Calculated properties

Crystal  Space group  Functional  Predicted energy of the 5d–4f luminescence of Ce³⁺ [eV]
BaHCl3  P21/c  an estimate of Ce³⁺'s light (r2SCAN+U ΔSCF and a learned potential's force constants, scaled to measurement)  3.49
YSc3O6  Ia-3  an estimate of Ce³⁺'s light (PBEsol ΔSCF and a learned potential's force constants, scaled to measurement)  2.13
LiSAF (LiSrAlF6)  P-31c  an estimate of Ce³⁺'s light (r2SCAN+U ΔSCF and a learned potential's force constants, scaled to measurement)  4.29
H-type lanthanum disilicate  P-1  an estimate of Ce³⁺'s light (r2SCAN+U ΔSCF and a learned potential's force constants, scaled to measurement)  3.42
Sr2CaAlO4F  Ima2  an estimate of Ce³⁺'s light (r2SCAN+U ΔSCF and a learned potential's force constants, scaled to measurement)  3.14
LiY(CO3)2  I-42d  an estimate of Ce³⁺'s light (PBEsol ΔSCF and a learned potential's force constants, scaled to measurement)  3.59
potassium lanthanum sulfide (KLaS2)  R-3m  an estimate of Ce³⁺'s light (PBEsol ΔSCF and a learned potential's force constants, scaled to measurement)  2.49
calcium acid pyrophosphate (CaH2P2O7)  C2/c  an estimate of Ce³⁺'s light (r2SCAN+U ΔSCF and a learned potential's force constants, scaled to measurement)  3.82
Rb2Ba3I8  C2/m  an estimate of Ce³⁺'s light (PBEsol ΔSCF and a learned potential's force constants, scaled to measurement)  3.12
Sr2P2Se6  P2_1/c  an estimate of Ce³⁺'s light (PBEsol ΔSCF and a learned potential's force constants, scaled to measurement)  2.58
RbGdO2  R-3m  an estimate of Ce³⁺'s light (PBEsol ΔSCF and a learned potential's force constants, scaled to measurement)  2.09
La3AcO4Cl4  Pmm2  an estimate of Ce³⁺'s light (PBEsol ΔSCF and a learned potential's force constants, scaled to measurement)  3.44
HeCa3Al2O6  I4/mmm  an estimate of Ce³⁺'s light (r2SCAN+U ΔSCF and a learned potential's force constants, scaled to measurement)  2.35
Sr3B2S6  C2/c  an estimate of Ce³⁺'s light (r2SCAN+U ΔSCF and a learned potential's force constants, scaled to measurement)  2.46
Ba2TeBr2  P-3m1  an estimate of Ce³⁺'s light (r2SCAN+U ΔSCF and a learned potential's force constants, scaled to measurement)  3.11
Ba3SrHfO6  R-3c  an estimate of Ce³⁺'s light (PBEsol ΔSCF and a learned potential's force constants, scaled to measurement)  1.92